At the PET-MAD-S 1.6+D3(BJ) (machine-learned potential) level, BiAlO3 (R-3) (P = 4.5 GPa) shows a V/N of 13 Å³ per atom.
At the MACE-MPA-0 (machine-learned potential) level, Ti2TaNbCo8 (R3m) (under uniaxial strain of +3% in the [11-20] direction) shows a V/N of 13 Å³ per atom.
According to DFT-PBE, FeNbO4 (F222) has a V/N of 13 Å³ per atom. Measurements on FeNbO4 (P2/c) find a volume of 10.82 Å³/atom (diffraction).
According to DFT-PBEsol, SrLa2Sn3O9 (P-3m1) has a V/N of 14 Å³ per atom.
According to MACE-MPA-0 (machine-learned potential), In3Ga2Sb5 (R3m) (-3% biaxial strain in the (0001) plane) has a V/N of 32 Å³ per atom.
According to MACE-MPA-0 (machine-learned potential), FeCo2NiB4 (Pm) has a V/N of 8 Å³ per atom.
At the DFT-r2SCAN level, SiO2 (I41/amd) shows a V/N of 9 Å³ per atom. As measured, SiO2 (P3221) has a volume of 12.54 Å³/atom (diffraction).
According to DFT-PBEsol, W5Ge4Si6 (Cm) (+2% biaxial strain in the (001) plane) has a V/N of 14 Å³ per atom.
According to DFT-PBE, LuGaSn (Imma) (P = 1.5 GPa) has a V/N of 23 Å³ per atom.
According to CHGNet 0.3.0 (machine-learned potential), NbW2Si6 (Fmmm) (under uniaxial strain of +1% in the [001] direction) has a V/N of 14 Å³ per atom.
At the EAM (force field) level, D023 ZrAl3 (P = 8 GPa) shows a V/N of 17 Å³ per atom. In experiments on ZrAl3 (I4/mmm) at ambient pressure, the volume is 17.26 Å³/atom (diffraction).
At the DFT-PBE level, hcp Al (P63/mmc) shows a V/N of 17 Å³ per atom. As measured, Al (Fm-3m) has a volume of 16.41 Å³/atom (diffraction).
According to DFT-PBE, Hf3ZrC3P (Pmmm) has a V/N of 14 Å³ per atom.
At the DFT-PBEsol level, MgGeN2 (R3m) (+0.75% equibiaxial strain in (0001)) shows a V/N of 12 Å³ per atom.
At the DFT (LDA) level, Sn4S2TeSe (Pm) (P = 6 GPa) shows a V/N of 23 Å³ per atom.
At the MACE-MPA-0 (machine-learned potential) level, ordered NiGe0.5Si0.5 (Pmm2) (under uniaxial strain of +2.4% in the [001] direction) shows a V/N of 12 Å³ per atom.
According to WC, antiperovskite Ca3PbO (Pm-3m) has a V/N of 22 Å³ per atom. When Ca3PbO (Pm-3m) is measured, the volume is 22.77 Å³/atom (diffraction).
At the DFT-PBEsol level, MnGaSe2Cl (P2/m) (remark: not the ground state) shows a V/N of 22 Å³ per atom.
According to DFT (LDA), cassiterite (SnO2) (P = 6 GPa) has a V/N of 12 Å³ per atom. In experiments on SnO2 (P42/mnm) at ambient pressure, the volume is 11.91 Å³/atom (diffraction).
According to PET-OMat-S (machine-learned potential), ordered Ga0.75Al0.25N (Cm) (+2% equibiaxial strain in (001)) has a V/N of 12 Å³ per atom.
At the DFT-PBEsol level, Sc3TiN4 (Pm-3m) shows a V/N of 11 Å³ per atom.
According to DFT-r2SCAN, zincblende Si0.5Ge0.5 (P = 4 GPa) has a V/N of 20 Å³ per atom.
According to GFN1-xTB (tight binding), Al2AsP (P3m1) (+3% biaxial strain in the (10-10) plane) has a V/N of 22 Å³ per atom.
At the PET-OMat-S (machine-learned potential) level, GaAlB2N4 (Pm) shows a V/N of 9 Å³ per atom.
At the PET-OMAD-S (machine-learned potential) level, K3Sb (P63/mmc) shows a V/N of 42 Å³ per atom. In the lab, it shows a volume of 42.02 Å³/atom (diffraction).
According to DFT-PBEsol, Sr4RuIrO8 (C2/m) (-2% biaxial strain in the (010) plane) has a V/N of 13 Å³ per atom.
At the PET-MAD-S 1.6 (machine-learned potential) level, cubic perovskite CsCdF3 (Pm-3m) shows a V/N of 18 Å³ per atom.
According to revPBE, Pb2SrIrO6 (Fm-3m) has a V/N of 16 Å³ per atom.
According to r2SCAN+rVV10, α-Ta (P = 10 GPa) has a V/N of 17 Å³ per atom. In the lab, Ta (Im-3m) at ambient pressure shows a volume of 18.06 Å³/atom (diffraction).
According to DFT-PBE, CSi3O8 (C2/m) has a V/N of 8 Å³ per atom.
According to DFT-PBE, rutile (TiO2) has a V/N of 11 Å³ per atom. Experiment gives TiO2 (P42/mnm) a volume of 10.41 Å³/atom (diffraction).
At the DFT-PBE level, SnGeSi2O8 (Cmm2) shows a V/N of 10 Å³ per atom.